{"compound": "Sc3AlN4", "space_group": "Pmmm", "method": "PET-OMat-S (machine-learned potential)", "remark": "without LO-TO splitting", "highest optical phonon frequency at Γ [1/cm]": 673}
{"compound": "BiCd3NAs2", "space_group": "P-6m2", "method": "PET-OMat-S (machine-learned potential)", "remark": "without LO-TO splitting", "highest optical phonon frequency at Γ [1/cm]": 337}
{"compound": "B2NP", "space_group": "R3m", "system": "(0001)-plane biaxial strain: +2%", "method": "SevenNet-0 (machine-learned potential)", "remark": "without LO-TO splitting", "highest optical phonon frequency at Γ [1/cm]": 912}
{"compound": "Zn2Cd2S3Se", "space_group": "P3m1", "method": "GGA-PBEsol", "remark": "without LO-TO splitting", "highest optical phonon frequency at Γ [1/cm]": 333}
{"compound": "NbBiO4", "space_group": "Cmmm", "experimental value": "NbBiO4 (Pnna): highest zone-centre phonon = 894 cm⁻¹ (powder, Raman scattering at room temperature)", "method": "PET-OMAD-S (machine-learned potential)", "remark": "without LO-TO splitting", "highest optical phonon frequency at Γ [1/cm]": 724}
{"compound": "YIn2N3", "space_group": "Immm", "method": "MACE-MPA-0 (machine-learned potential)", "remark": "without LO-TO splitting", "highest optical phonon frequency at Γ [1/cm]": 455}
{"compound": "HgCdSeTe", "space_group": "R3m", "system": "(0001)-plane biaxial strain: +2%", "method": "GGA-PBE", "remark": "without LO-TO splitting", "highest optical phonon frequency at Γ [1/cm]": 146}
{"compound": "hexagonal Li3P", "space_group": "P63/mmc", "system": "+3% biaxial strain in the (0001) plane", "method": "r²SCAN", "remark": "without LO-TO splitting", "highest optical phonon frequency at Γ [1/cm]": 490}
{"compound": "AlTa8HfC6", "space_group": "P-6m2", "method": "MACE-MPA-0 (machine-learned potential)", "remark": "without LO-TO splitting", "highest optical phonon frequency at Γ [1/cm]": 637}
{"compound": "Ag2HgI4", "space_group": "I-4", "system": "+1.2% biaxial strain in the (001) plane", "method": "GGA-PBEsol", "remark": "without LO-TO splitting", "highest optical phonon frequency at Γ [1/cm]": 127}
{"compound": "MoS2", "system": "sheet, +0.5% uniaxial strain along a shortest lattice vector", "method": "non-SCC DFTB+LJ (tight binding)", "remark": "without LO-TO splitting", "highest optical phonon frequency at Γ [1/cm]": 726}
{"compound": "Ge5C7", "space_group": "P3m1", "method": "GGA-PBE", "remark": "without LO-TO splitting", "highest optical phonon frequency at Γ [1/cm]": 1134}